DFT results

| formula | space group | functional | volume per atom [Å³/atom] | measured |
|---|---|---|---|---|
| tetragonal La3W2N6 | No. 139 | DFT (r2SCAN) | 14.6 | - |
| orthorhombic Cs2CdSn | No. 63 | r²SCAN+rVV10 | 44.9 | - |
| zinc-blende ZnS | - | DFT (PBE) | 20.2 | volume = 19.78 Å³/atom (diffraction) |
| orthorhombic Ra2Ba3Br10 | No. 38 | r²SCAN+rVV10 | 34.5 | - |